Computed values

crystal; space group; system; experiment; method; remark; result
CuCrO2 (cuprous chromite); C2/m; -; CuCrO2 (R-3m): ordered moment 2.8 μB (for Cr, give or take 0.2, the largest moment of an elliptical helix, at 5 K, by neutron diffraction, on a single crystal); HSE03; -; largest spin moment on one atom 2.869 μB
PbGe2C; P3m1; -; -; DFT-LDA; -; volume 18.6 Å³ per atom
Hg2ZnSTe2; Imm2; -; -; GGA-PBEsol; -; volume 29.0 Å³ per atom
InAlO3; R3c; -0.5% biaxial strain in the (11-20) plane; -; GGA-PBEsol; -; volume 10.1 Å³ per atom
CsCl-type rubidium fluoride; -; -; RbF (rock salt, Fm-3m): band gap 10.3 eV (mostly low-temperature values); B3LYP; -; computed band gap 8.22 eV
ZrHfCN; R3m; -0.8% equibiaxial strain in (0001); -; GGA-PBEsol; -; volume 11.9 Å³ per atom
KO3Br; R3m; -; volume 16.95 Å³/atom (diffraction); GGA-PBE; -; volume 18.6 Å³ per atom
GaP (gallium phosphide); R-3m; -0.75% equibiaxial strain in (0001); -; MACE-MPA-0 (machine-learned potential); -; "energy relative to the unstrained cell 1.411 meV/atom; mean in-plane stress, positive in tension -1.490 GPa"
Ni; Fm-3m; -; C12 147.3 GPa (cubic, single crystal, 298 K), C44 125 GPa (fcc), ordered moment 0.62 μB (for Ni, neutron scattering), Poisson's ratio 0.31 (fcc), longitudinal speed of sound 5.63 km/s (polycrystal, 293 K), transverse speed of sound 3 km/s (isotropic); GGA-PBEsol; -; "elastic constant C12 184.0 GPa; elastic constant C44 147.5 GPa; largest spin moment on one atom 0.616 μB; Poisson's ratio (Hill average) 0.298; longitudinal speed of sound in a polycrystal 6.258 km/s; transverse speed of sound in a polycrystal 3.354 km/s"
Co3Rh2Sr8; P4mm; -; -; GGA-PBE; -; net magnetic moment 0.00 μB per atom
In4NP3; R3m; -2% uniaxial strain along [1-100]; -; HSE06 hybrid DFT; doubtful: the step to a band edge, which was taken from another method's bands, may not hold here; computed band gap 0.00 eV
Cd2Ga2O5; P-3m1; -; -; LDA+SOC; -; computed smallest direct gap 0.780 eV